HSE06 predicts that tetragonal BePbN₂ (I4̄2d, #122) has an elastic constant C33 of 224.6 GPa, an elastic constant C44 of 118.2 GPa, a Poisson's ratio (Hill average) of 0.256, a longitudinal speed of sound in a polycrystal of 5.592 km/s, a transverse speed of sound in a polycrystal of 3.203 km/s and an elastic Debye temperature of 466.7 K. PET-OMAD-S (machine-learned potential) gives monoclinic Cs₂RbTl₃I₆ (C2/m, #12) a lowest optical phonon at the zone centre (negative if imaginary) of 24.74 cm⁻¹. TM predicts that hexagonal SrPdP (P6₃/mmc, #194) has a formation energy of -0.95 eV/atom. r²SCAN gives Heusler TiCo₂Al (Fm3̄m, #225) an elastic Debye temperature of 601.9 K. vdW-DF-cx predicts that trigonal TaTiW₂Co₈ (P3m1, #156) (remark: doubtful: it includes the strain energy of another functional's geometry) has a formation energy of -0.17 eV/atom. PET-OMat-S (machine-learned potential) gives AgHgSI (Pmma) (+2.4% biaxial strain in the (001) plane) a volume of 31.4 Å³/atom. In experiments on unstrained AgHgSI (Pmma), the volume is 29.06 Å³/atom (diffraction). LDA gives PbSnGePAs (P1) a density of states within about 0.2 eV of the Fermi level of 0.213 states/eV per atom, a shear modulus (Hill average) of 12.53 GPa, a Young's modulus (Hill average) of 34.77 GPa, a Poisson's ratio (Hill average) of 0.387, a longitudinal speed of sound in a polycrystal of 3.191 km/s and a transverse speed of sound in a polycrystal of 1.369 km/s. PET-OMat-S (machine-learned potential) gives orthorhombic Fe₇Mn (Pmmm, #47) a shear modulus (Hill average) of 82.95 GPa, a Young's modulus (Hill average) of 209.4 GPa, a Poisson's ratio (Hill average) of 0.262, a longitudinal speed of sound in a polycrystal of 5.607 km/s, a transverse speed of sound in a polycrystal of 3.183 km/s and an elastic Debye temperature of 469.4 K. SOGGA predicts that HfFeIr2Co2Al2 (P-4m2) has a magnetic moment of 0.70 μB/atom. r2SCAN+rVV10 gives hexagonal PbAt₂ (P6₃mc, #186) a formation energy of -0.84 eV/atom. r2SCAN+D3(BJ) gives monoclinic C₈H₅NiS₅ (P2₁, #4) (pressurized to 1.5 GPa) a volume of 12.6 Å³/atom. When C8H5NiS5 (P21) at ambient pressure is measured, the volume is 14.36 Å³/atom (293 K, diffraction). PET-OMat-S (machine-learned potential) gives trigonal Ir₅Ni₂Si₂Ge₂ (P3m1, #156) a formation energy of -0.23 eV/atom. PET-OMAD-S (machine-learned potential) predicts that cubic Hf₃InN (Pm3̄m, #221) has a bulk modulus of 148 GPa. HSE06 predicts that hexagonal NaGeP (P6₃mc, #186) has a calculated smallest direct gap of 1.976 eV. HSE06+D3(BJ) gives hexagonal YHCl₂ (P6₃/mmc, #194) (uniaxially strained by +1% along [11̄00]) (remark: doubtful: the result may have an error that comes from the set-up or the analysis) an electron effective mass of 0.97 m_e. HSE06 predicts that CaGe2O5 (P-1) (at 6 GPa) has a change in volume of -4.379 %.